Calculated properties

Formula & Symmetry & Case & expt. & Method & Remark & Result \\
\hline
Au2AgSn3 & No. 164 & - & - & GGA-PBE & - & density of states within about 0.4 eV of the Fermi level 0.347 states/eV per atom \\
LiMnBiF6 & P321 & - & - & PBE+U & - & lattice constant a 9.567 Å; lattice constant c 4.900 Å \\
ordered Cd0.2Zn0.8S & No. 156 & - & - & mBJ & - & electron effective mass 0.39 m_e \\
chalcopyrite CuBS2 & - & biaxially strained by +2.4% in the (001) plane & - & GGA-PBEsol & - & static dielectric constant 9.7 \\
RuNiAl2 & No. 123 & biaxially strained by +1.6% in the (001) plane & - & PBEsol+SOC & - & density of states within about 0.2 eV of the Fermi level 0.350 states/eV per atom; mean Fermi velocity 5.236 10⁵ m/s \\
Au7Ag & No. 47 & - & - & EAM (force field) & - & volume 16.9 Å³/atom \\
ordered CuIn0.5Al0.5O2 & No. 10 & biaxially strained by -0.8% in the (001) plane & - & GGA-PBE & - & longest distance from O to its first shell of neighbours 2.200 Å; strain normal to the (001) plane 0.378 % \\
LaYAlGaO6 & No. 146 & biaxially strained by +3% in the (0001) plane & - & PBE0@PBE & - & calculated smallest direct gap 6.110 eV \\
ordered CsPbCl1.5I1.5 & No. 115 & - & - & GGA-PBE & - & electron effective mass 0.51 m_e \\
Ba2PSbSe6 & No. 225 & - & - & LDA & - & density of states within about 0.2 eV of the Fermi level 0.657 states/eV per atom \\
diamond (C) & - & biaxially strained by +1.5% in the (111) plane & - & GGA-PBEsol & - & energy relative to the unstrained cell 9.138 meV/atom; mean in-plane stress, positive in tension 17.89 GPa \\
Al2InN3 & No. 164 & - & - & GW (G₀W₀@PBE) & - & calculated smallest direct gap 3.675 eV \\
BeSrF4 & No. 59 & - & - & LDA & doubtful & hole mass (harmonic mean over directions) 4.370 m_e \\
Na3GaO3 & No. 12 & - & - & SCAN & - & calculated band gap 2.95 eV \\
In4Ga3As7 & No. 160 & R3m atomic arrangement with 14% mixed pairs & - & GGA-PBE & - & density 5.216 g/cm³; mean distance to the nearest neighbour 2.570 Å; lattice constant a 4.246 Å; lattice constant c 72.97 Å \\
Pt4Au3 & No. 160 & - & - & PET-OMat-S (machine-learned potential) & - & volume 16.5 Å³/atom \\
AsTe & No. 225 & biaxially strained by -1% in the (001) plane & - & LDA & - & density of states within about 0.2 eV of the Fermi level 0.498 states/eV per atom; mean Fermi velocity 15.33 10⁵ m/s; energy relative to the unstrained cell 2.829 meV/atom; mean in-plane stress, positive in tension -1.812 GPa \\
GaTe & - & ultrathin sheet, -0.75% in-plane biaxial strain & - & rev-vdW-DF2 & - & hole mass (harmonic mean over directions) 2.296 m_e; energy relative to the unstrained cell 0.936 meV/atom; mean in-plane stress, positive in tension -0.553 N/m \\
Na2LiClBr2 & P3m1 & -1% biaxial strain in the (0001) plane & - & HSE06@PBE & - & calculated band gap 5.38 eV \\
SnSi5Ge6 & No. 115 & - & - & PET-OMAD-S (machine-learned potential) & - & formation energy 0.04 eV/atom \\
ZrSiC2 & No. 123 & - & - & SevenNet-l3i5 (machine-learned potential) & doubtful: it relaxed to a cell whose proportions differ from the given one's by over 8% & formation energy 0.32 eV/atom \\
ordered Ge0.625Si0.375 & No. 8 & -3% [010] uniaxial strain & - & AM05 & - & volume 21.6 Å³/atom \\
gamma TiAl & - & - & - & GGA-PBEsol & - & lowest optical phonon at the zone centre (negative if imaginary) 272.1 cm⁻¹ \\
ordered SnS0.25Se0.75 & No. 6 & at 2 GPa & - & rev-vdW-DF2 & - & volume 25.2 Å³/atom \\
Cd3Se2Te & P3m1 & - & - & GGA-PBEsol & without LO-TO splitting & highest zone-center phonon 188 cm-1 \\
fluorite CdF2 & Fm-3m & -3% uniaxial strain along [110] & unstrained CdF2 (Fm-3m): smallest direct gap 8.4 eV & HSE06@PBE & - & calculated smallest direct gap 5.539 eV \\
AgTaO3 & No. 167 & - & AgTaO3 (R3c): volume 12.10 Å³/atom (diffraction) & GGA-PBEsol & - & volume 12.0 Å³/atom \\
BaSrCaMgSi2O8 & No. 156 & +3% [0001] uniaxial strain & - & GGA-PBE & - & electron effective mass 0.41 m_e \\
MgRh6P4 & No. 187 & - & - & r²SCAN & - & density of states within about 0.4 eV of the Fermi level 0.412 states/eV per atom \\
SrZrN2 & No. 166 & - & - & PET-OMat-S (machine-learned potential) & without LO-TO splitting & highest zone-center phonon 573 cm-1 \\
Pt3NiGe2Si2 & No. 6 & biaxially strained by -2.4% in the (001) plane & - & GGA-PBE & - & lattice constant a 5.524 Å; lattice constant b 3.508 Å; lattice constant c 6.207 Å; density 11.67 g/cm³; mean distance to the nearest neighbour 2.434 Å; shortest distance from Ni to its first shell of neighbours 2.385 Å \\
LiPd4HgAl2 & No. 166 & - & - & GGA-PBEsol & - & density 9.767 g/cm³; mean distance to the nearest neighbour 2.564 Å; lattice constant a 4.255 Å; lattice constant c 22.36 Å; mean distance from the Hg site to its 14 nearest neighbours 2.949 Å \\